| Compound | Symmetry | Functional | Elastic constant C33 [GPa] | Elastic constant C44 [GPa] | Elastic constant C66 [GPa] | experimental value |
|---|---|---|---|---|---|---|
| BaZnF4 | Cmc21 | r2SCAN | 84.9 | 19.9 | 29.5 | - |
| zinc-blende boron monoarsenide | - | rVV10 | 259 | 142 | 142 | C44 149 GPa (zinc blende, single crystal, 300 K, picosecond ultrasonics with literature bulk modulus) |
| spinel zinc gallium oxide | No. 227 | revPBE+D3 | 238 | 107 | 107 | - |
| rock-salt palladium monohydride | - | PBE | 199 | 60.2 | 60.2 | - |
| orthorhombic OsB2 | Pmmn | optB88-vdW | 723 | 180 | 186 | - |
| tetragonal BaMn₂P₂ | No. 139 | vdW-DF-cx | 125 | 58.5 | 86.8 | - |
| hcp chromium(I) hydride | - | HSE06 | 167 | 65.7 | 79.4 | - |
| chalcopyrite AgGaSe2 | I-42d | r2SCAN+rVV10 | 68.3 | 14.8 | 26.6 | C33 70.7 GPa (inelastic neutron scattering), C44 21.2 GPa (inelastic neutron scattering), C66 24.7 GPa (inelastic neutron scattering) |
| Ti2AlC MAX phase | P63/mmc | vdW-DF2 | 248 | 98.2 | 107 | - |
| orthorhombic chromium(III) oxide chloride | No. 59 | r2SCAN0 | 14.2 | 5.2 | 66.5 | - |
| orthorhombic zinc monoantimonide | - | PBE+D3 | 97.0 | 18.5 | 33.3 | - |
| HoVO4 | I41/amd | vdW-DF3-opt2 | 320 | 47.3 | 18.3 | C33 310.5 GPa, C44 48.5 GPa, C66 16.07 GPa |
| A15 trimolybdenum silicide | - | HSE06 | 532 | 130 | 130 | C44 130 GPa (single crystal, nanoindentation) |
| gamma-trigermanium tetranitride | - | HSE06 | 420 | 248 | 248 | - |
| benitoite-type BaTiSi₃O₉ | - | SCAN | 224 | 62.9 | 65.2 | - |
| CsCl-type thallium monobromide | - | AM05 | 38.2 | 7.2 | 7.2 | C44 7.56 GPa (cubic, single crystal, 293 K) |